1. Ni2BeAl (Fm-3m): r²SCAN volume 10.3 Å³/atom
2. NaFe3Ge2O8 (Pmna): r²SCAN+U volume 10.7 Å³/atom
3. U3HfSb5 (P63/mcm): GGA-PBE volume 25.4 Å³/atom
4. Cs2Hg6S7 (P42nm): r²SCAN+rVV10 volume 27.3 Å³/atom [lab value: volume 27.62 Å³/atom (215 K, diffraction)]
5. Hf4Nb2O13 (Ima2): r²SCANh volume 10.5 Å³/atom
6. KCuTe (P63/mmc): HSEsol volume 28.1 Å³/atom [lab value: volume 28.57 Å³/atom (diffraction)]
7. AuCu3-type YIn3: GGA-PBE volume 25.2 Å³/atom [lab value: volume 24.33 Å³/atom (diffraction)]
8. GaNbO4 (P2/c): HSEsol volume 10.3 Å³/atom [lab value: GaNbO4 (C2): volume 12.59 Å³/atom (diffraction)]
9. BaRh4B4 (P42/n): GGA-PBE volume 13.3 Å³/atom
10. Zr3Se2Br6 (P-3m1): r²SCAN+rVV10 volume 27.8 Å³/atom
11. LaMnN2 (C2): r²SCAN volume 14.8 Å³/atom
12. KRhBi6 (R-3): r²SCAN volume 32.2 Å³/atom